Simulation summary

Task: estimate the PBE+D3 result for hexagonal ZnS.
Answer: calculated smallest direct gap 2.040 eV
Experimentally, ZnS (P63mc) has a band gap of 3.91 eV (2H, 2 K, gap at Gamma).

Q: What does HSE06@PBE give for Sb4SSe3Te2 (Cm)?
A: The calculated smallest direct gap is 0.695 eV.

Q: What does GGA-PBEsol give for the (110) surface of zinc-blende AlP (F-43m) (11.6 Å film)?
A: The calculated smallest direct gap is 1.628 eV.
When bulk AlP (F-43m) is measured, the smallest direct gap is 3.6 eV (298 K).

Task: estimate the HSE06@PBE result for a (001)-oriented surface of ZnP2 (#92) (13.8-Å-thick slab).
Answer: calculated smallest direct gap 2.546 eV
Experiment gives bulk ZnP2 (P41212) a smallest direct gap of 2.46 eV (optical spectra).

Q: What does HSE06@PBE give for a (100)-oriented surface of HfSnO4 (#12) (10.5-Å-thick slab)?
A: The calculated smallest direct gap is 3.497 eV.

Q: What does GGA-PBEsol give for the (010) surface of Cd3Zn2S5 (Cm) (4.0 Å film)?
A: The calculated smallest direct gap is 2.273 eV.

Task: estimate the GGA-PBE result for a (110) film of InAs (about 13 Å thick, with P for the outermost As).
Answer: calculated smallest direct gap 0.490 eV

Q: What does PBE0@PBE give for a (010) film of MgZn2S3 (about 12 Å thick ({110} on the underlying cubic axes), with Se for the outermost S)?
A: The calculated smallest direct gap is 4.063 eV.

Q: What does HSE06@PBE give for Ga2AlAs2Sb (#119)?
A: The calculated smallest direct gap is 0.801 eV.

Task: estimate the HSE06 hybrid DFT result for Tl2O (R-3m).
Answer: calculated smallest direct gap 1.159 eV

Q: What does HSE06@PBE give for a (010)-oriented surface of ordered BiSbS1.5Te1.5 (#8) (4.1-Å-thick slab)?
A: The calculated smallest direct gap is 2.095 eV.

Task: estimate the r2SCAN meta-GGA result for PtP2SnSe6 (#5).
Answer: calculated smallest direct gap 0.876 eV